Calculated properties

Formula & Space group & Case & Method & Remark & Result & measured \\
\hline
rhombohedral ordered Ge$_{0.5}$Sn$_{0.5}$S$_{0.5}$Te$_{0.5}$ & R3m, rhombohedral & - & PBE & - & calculated density 5.391 g/cc; mean nearest-neighbor separation 2.804 Å; lattice parameter a 4.173 Å; c lattice constant 21.51 Å; average of the 6 shortest interatomic distances from the Ge site 2.959 Å & - \\
antifluorite Ir$_{2}$P & - & - & PBE & - & formation enthalpy -0.40 eV/atom & - \\
tetragonal Ag$_{2}$TlCrF$_{6}$ (silver thallium chromium fluoride) & P4/mnc, tetragonal & - & PBE+U & - & lattice parameter a 6.136 Å; c lattice constant 8.848 Å & - \\
cubic K$_{2}$WAgCl$_{6}$ (potassium tungsten silver chloride) & Fm$\bar{3}$m, cubic & - & PET-MAD-S 1.6 (machine-learned potential) & - & mean atomic volume 26.5 Å³ per atom & - \\
rhombohedral Nb$_{3}$Br$_{8}$ (niobium bromide) & R$\bar{3}$m, rhombohedral & under biaxial strain of +2% in the (0001) plane & HSEsol & - & calculated minimum direct energy gap 0.178 eV & unstrained Nb3Br8 (layer-dimerized low-temperature phase, R-3m): optical gap 0.37 eV (single crystal, FTIR transmission spectroscopy) \\
312 MAX phase Ti$_{3}$C$_{2}$Ge & - & under biaxial strain of +0.8% in the (0001) plane & PET-OMAD-S (machine-learned potential) & - & elastic strain energy 1.741 meV per atom; average in-plane stress (tensile positive) 2.873 GPa & - \\
Si6GeSn5 & Cm & +4.5% shear strain between [010] and [001] & PET-OMat-S (machine-learned potential) & - & elastic strain energy 4.218 meV per atom; τ 1.053 GPa & - \\
tetragonal NbTi$_{2}$CN$_{2}$ & I4mm, tetragonal & - & PBEsol & - & calculated density 6.369 g/cc; mean nearest-neighbor separation 2.101 Å; lattice parameter a 3.037 Å; c lattice constant 12.93 Å; average of the 6 shortest interatomic distances from the Ti site 2.147 Å & - \\
orthorhombic In$_{2}$GaP$_{3}$ (indium gallium phosphide) & Imm2, orthorhombic & +1.6% uniaxial deformation along [010], cell otherwise fixed & HSE06@PBE & - & calculated minimum direct energy gap 1.470 eV & - \\
tetragonal intermetallic CoPtAl$_{2}$ & P4/mmm, tetragonal & - & PBE & - & mean atomic volume 13.2 Å³ per atom & - \\
CuPt-ordered Ga$_{0.5}$Al$_{0.5}$As & - & - & r2SCAN & - & lowest zone-centre optic mode frequency (negative when imaginary) 70.57 cm⁻¹ & - \\
full-Heusler Ru$_{2}$AlTi & - & - & PBE & - & mean atomic volume 14.1 Å³ per atom & - \\
hexagonal intermetallic V$_{3}$Fe$_{3}$Sn$_{2}$ & P$\bar{6}$m2, hexagonal & +4.5% uniaxial deformation along [0001], cell otherwise fixed & PBE & - & N(E) within ~0.2 eV of E$_{F}$ 0.819 states/eV per atom; spin polarization near the Fermi level 10.50 %; largest on-site spin moment 2.203 Bohr magnetons; elastic strain energy 18.12 meV per atom; σ (uniaxial, tension positive) 8.794 GPa & - \\
TaNbP2 & Pmm2 & - & SevenNet-0 (machine-learned potential) & - & mean atomic volume 16.1 Å³ per atom & - \\
tetragonal ordered W$_{0.5}$Mo$_{0.5}$Co$_{3}$ & P4/mmm, tetragonal & - & r2SCAN & doubtful: it includes the strain energy of another functional's geometry & formation enthalpy 0.14 eV/atom & - \\
cubic TaC & - & under biaxial strain of -2% in the (001) plane & PBE & - & lowest zone-centre optic mode frequency (negative when imaginary) 512.2 cm⁻¹ & - \\